First-principles data

With r2SCAN, we obtain for Cd5Se4S [R3m] a volume per atom of 28 Å³/atom. With r2SCAN, we obtain for a (10-14) slab of Ta3Nb3Sn2 [R32] a work function φ of 4.0 eV. Calculations on LiAlTe2 [I-42d] with r2SCAN yield a clamped-ion permittivity ε∞ computed with the r2SCAN functional of 5.56. Calculations on MgAlON [Pca21] with r2SCAN yield a lattice contribution to the thermal conductivity along a at 300 K (Boltzmann transport, r2SCAN functional) of 71.90 W m⁻¹ K⁻¹, a phonon thermal conductivity along b at 300 K from r²SCAN Boltzmann transport calculations of 57.68 W m⁻¹ K⁻¹, a κL along c at 300 K (r2SCAN-BTE) of 76.83 W m⁻¹ K⁻¹, a phonon mean free path at which the normalized cumulative κL reaches 0.5 (BTE with r2SCAN, T = 300 K) of 128.3 nm, a mean κ_lat at 300 K with no phonon–isotope scattering (r2SCAN phonon BTE) of 73.13 W m⁻¹ K⁻¹ and a Γ_4ph/Γ_total of heat-carrying phonons at 300 K (r2SCAN, BTE) of 3.1 %. Calculations on Cd4GeS6 [Cc] with derived from AMSET without the carriers' screening of phonons (r²SCAN's bands fitted to HSE06's, with spin-orbit coupling), and from the phonons' Boltzmann equation (r²SCAN) yield a maximum n-type thermoelectric figure of merit at 300 K using the computed κL of 0.0393. With HSE06, we obtain for CaTi4O9 [P4/n] a calculated electronic band gap of 4.6 eV. Calculations on HgGa4As4Se [R3m] with r2SCAN yield a calculated electronic band gap of 0.5 eV. Calculations on a (1 1 0) slab of TaMn [Pm-3m] (spin polarisation off) with r2SCAN yield a work function φ of 4.7 eV. With r²SCAN+rVV10, we obtain for the (010) surface of Li2ZnSnSe4 [Pc] a surface formation energy of 0.4 J m-2. Calculations on wurtzite-stannite Ag2HgSnSe4 with HSE06+D3 yield a volume per atom of 27 Å³/atom. In experiments on Ag2HgSnSe4 (Pmn21), the volume is 27.13 Å³/atom (diffraction). With r2SCAN, we obtain for the (113) surface of TiWB2 [Amm2] a surface formation energy of 3.7 J m-2. With r²SCAN+DMFT at 600 K with a fixed double counting, paramagnetic, with an assumed rate for phonons, we obtain for Co7Ni6 [R-3m] a DMFT-calculated specific electrical resistance at 600 K of 56 uOhm cm.